Task: estimate the DFT-PBEsol result for an In dopant on a Pd site in a sheet of PdGeS3 (1 out of 4).
Answer: lattice constant a 3.491 Å, lattice constant b 5.992 Å and mean distance from the doped site to its 4 nearest neighbours 2.567 Å

Task: estimate the DFT-r2SCAN result for a Hg dopant on a Ga site (3-fold site) in hexagonal Ga2AlN2P (space group P63mc) (6.25% Hg doping).
Answer: lattice constant a 3.363 Å, lattice constant c 16.92 Å, mean distance from the doped site to its 3 nearest neighbours 2.289 Å and change in volume per atom 1.097 %

Q: What does DFT-HSE06 give for orthorhombic Sr2SnSb2 (space group Cmc21)?
A: The lattice constant a is 4.493 Å, the lattice constant b is 21.69 Å, the lattice constant c is 7.128 Å, the density is 5.139 g/cm³, the mean distance to the nearest neighbour is 3.072 Å and the mean distance from Sb to its nearest neighbour is 2.891 Å.

Task: estimate the r2SCAN+D3(BJ) result for a Sb dopant on a Ta site in rhombohedral TaMoS4 (space group R3m) (1 out of 4).
Answer: lattice constant a 3.291 Å, lattice constant c 36.63 Å, mean distance from the doped site to its 6 nearest neighbours 2.591 Å and change in volume per atom 3.135 %

Q: What does DFT-PBEsol give for a Cd dopant on a Mg site (next to 4 Hf and 8 In) in monoclinic Mg3HfIn4 (space group C2/m) (1 out of 12)?
A: The lattice constant a is 6.295 Å, the lattice constant b is 6.284 Å, the lattice constant c is 9.277 Å, the mean distance from the doped site to its 12 nearest neighbours is 3.115 Å and the change in volume per atom is 0.061 %.

Q: What does DFT-r2SCAN give for rhombohedral ScVO3 (space group R-3)?
A: The lattice constant a is 5.178 Å, the lattice constant c is 14.05 Å, the density is 4.395 g/cm³, the mean distance to the nearest neighbour is 2.014 Å and the shortest distance between two atoms is 2.008 Å.

Q: What does DFT-r2SCAN give for an Au dopant on a Pt site (next to 8 Ag and 4 Pt) in monoclinic Pt5Ag6 (space group Cm) (1 out of 15)?
A: The lattice constant a is 14.69 Å, the lattice constant b is 2.802 Å, the lattice constant c is 8.703 Å, the mean distance from the doped site to its 12 nearest neighbours is 2.861 Å and the change in volume per atom is 0.463 %.

Q: What does DFT-r2SCAN give for tetragonal Ca4Ir (space group I41/amd)?
A: The lattice constant a is 9.045 Å, the lattice constant c is 8.210 Å, the density is 3.486 g/cm³, the mean distance to the nearest neighbour is 2.796 Å and the shortest distance between two atoms is 2.796 Å.

Q: What does DFT-r2SCAN give for a Cl dopant on a S site (site 4 of 4) in trigonal MgZn2S2Se (space group P3m1) (1 out of 16)?
A: The lattice constant a is 3.960 Å, the lattice constant c is 19.38 Å, the mean distance from the doped site to its 4 nearest neighbours is 2.603 Å and the change in volume per atom is 1.315 %.

Q: What does DFT-PBEsol give for FePdSb4 (space group P21/c)?
A: The lattice constant a is 6.267 Å, the lattice constant b is 6.359 Å, the lattice constant c is 6.396 Å, the density is 8.483 g/cm³, the mean distance to the nearest neighbour is 2.513 Å and the β of the conventional cell is 94.23 °.

Q: What does DFT-PBEsol give for an Au dopant on a Fe site in cubic Fe4PtPd (space group F-43m) (6.25% Au doping)?
A: The lattice constant a is 6.725 Å, the mean distance from the doped site to its 6 nearest neighbours is 2.471 Å and the change in volume per atom is 3.158 %.

Q: What does DFT-r2SCAN give for monoclinic Zn6SeTe5 (space group Pm)?
A: The lattice constant a is 7.394 Å, the lattice constant b is 4.277 Å and the lattice constant c is 10.45 Å.

Task: estimate the DFT-r2SCAN result for a Ni dopant on a Zn site in orthorhombic CsYZnTe3 (space group Cmcm) (1 out of 6).
Answer: lattice constant a 4.403 Å, lattice constant b 17.06 Å, lattice constant c 11.74 Å, mean distance from the doped site to its 4 nearest neighbours 2.629 Å and change in volume per atom -0.538 %

Task: estimate the DFT-PBEsol result for a Sb dopant on a Ge site (next to 2 Ni and 1 Pt) in monoclinic Zr2PtNiGe4 (space group Pm) (1 out of 16).
Answer: lattice constant a 5.723 Å, lattice constant b 3.780 Å, lattice constant c 6.403 Å, mean distance from the doped site to its 3 nearest neighbours 2.570 Å and change in volume per atom 1.850 %

Task: estimate the DFT-r2SCAN result for monoclinic Rh6PtGa (space group C2/m).
Answer: lattice constant a 8.516 Å, lattice constant b 3.836 Å and lattice constant c 7.653 Å

Q: What does DFT-HSE06 give for N substituting for O in Cs4RhO4 (space group C2/m) (1 in 16)?
A: The lattice constant a is 10.70 Å, the lattice constant b is 6.740 Å, the lattice constant c is 7.081 Å, the mean distance from the doped site to its nearest neighbour is 1.669 Å and the change in volume per atom is 3.853 %.

Q: What does DFT-r2SCAN give for YSc3Zn8 (space group P3m1)?
A: The lattice constant a is 5.282 Å and the lattice constant c is 8.504 Å.

Q: What does DFT-r2SCAN give for triclinic ordered InGa0.5Al0.5O3 (space group P1)?
A: The lattice constant a is 3.123 Å, the lattice constant b is 6.266 Å and the lattice constant c is 6.406 Å.

Task: estimate the DFT-r2SCAN result for an Au dopant on a Zr site in Ruddlesden-Popper Ba2ZrO4 (space group I4/mmm) (1 out of 5).
Answer: lattice constant a 4.201 Å, lattice constant c 13.37 Å, mean distance from the doped site to its 6 nearest neighbours 2.109 Å and change in volume per atom -0.608 %

Task: estimate the DFT-HSE06 result for monoclinic YTa3N6 (space group P21/m).
Answer: lattice constant a 8.504 Å, lattice constant b 3.146 Å and lattice constant c 8.832 Å

Q: What does DFT-r2SCAN give for triclinic ordered Si0.5Ge0.1875Sn0.3125 (space group P1)?
A: The lattice constant a is 4.126 Å, the lattice constant b is 9.223 Å and the lattice constant c is 10.89 Å.

Q: What does DFT-r2SCAN give for monoclinic Au6In2Sn (space group C2/m)?
A: The lattice constant a is 4.923 Å, the lattice constant b is 16.84 Å, the lattice constant c is 4.919 Å, the density is 14.16 g/cm³, the mean distance to the nearest neighbour is 2.812 Å and the β of the conventional cell is 118.4 °.

Task: estimate the DFT-r2SCAN result for a Cu dopant on a Ca site in rhombohedral CaMnF6 (space group R-3) (1 out of 4).
Answer: lattice constant a 5.101 Å, lattice constant c 13.98 Å, mean distance from the doped site to its 6 nearest neighbours 2.033 Å and change in volume per atom -5.066 %

Task: estimate the DFT-r2SCAN result for FeTeS (space group P2/m).
Answer: lattice constant a 5.111 Å, lattice constant b 3.596 Å, lattice constant c 5.900 Å, density 6.664 g/cm³, mean distance to the nearest neighbour 2.342 Å and mean distance from Te to its 4 nearest neighbours 2.573 Å

Task: estimate the DFT-PBEsol result for tetragonal Fe3Co2Pd (space group P4/mmm).
Answer: lattice constant a 2.717 Å, lattice constant c 9.544 Å, density 9.236 g/cm³, mean distance to the nearest neighbour 2.455 Å and shortest distance between two atoms 2.398 Å

Task: estimate the DFT-r2SCAN result for hexagonal RbAuTe (space group P63/mmc).
Answer: lattice constant a 4.734 Å and lattice constant c 10.47 Å
When it is measured, a = 4.681, c = 10.375 Å (diffraction).

Task: estimate the DFT-r2SCAN result for an O dopant on a N site (next to 4 Hf and 2 Zr) in monoclinic ordered Hf1.5Zr0.5N (space group C2/m) (1 out of 12).
Answer: lattice constant a 11.80 Å, lattice constant b 3.241 Å, lattice constant c 11.22 Å, mean distance from the doped site to its 6 nearest neighbours 2.304 Å and change in volume per atom -0.162 %

Task: estimate the DFT-r2SCAN result for a Hf dopant on a Ga site in rhombohedral InGaZnO4 (space group R3m) (1 out of 4).
Answer: lattice constant a 3.359 Å, lattice constant c 26.07 Å, mean distance from the doped site to its 5 nearest neighbours 2.015 Å and change in volume per atom 4.160 %

Task: estimate the DFT-r2SCAN result for Ag4CuIn (space group P3m1).
Answer: lattice constant a 2.972 Å, lattice constant c 13.62 Å, density 9.718 g/cm³, mean distance to the nearest neighbour 2.793 Å and shortest distance between two atoms 2.674 Å

Q: What does DFT-r2SCAN give for hexagonal PdPtGe (space group P63mc)?
A: The lattice constant a is 4.090 Å, the lattice constant c is 6.620 Å, the density is 12.96 g/cm³, the mean distance to the nearest neighbour is 2.506 Å and the shortest distance between two atoms is 2.485 Å.

Q: What does DFT-r2SCAN give for tetragonal Ba2Au3Ga4Ge (space group P-4m2)?
A: The lattice constant a is 4.649 Å and the lattice constant c is 10.54 Å.

Q: What does DFT-HSE06 give for monoclinic CaScCuSe3 (space group P21/m)?
A: The lattice constant a is 7.970 Å, the lattice constant b is 3.902 Å, the lattice constant c is 8.821 Å, the density is 4.811 g/cm³, the mean distance to the nearest neighbour is 2.628 Å and the β of the conventional cell is 104.1 °.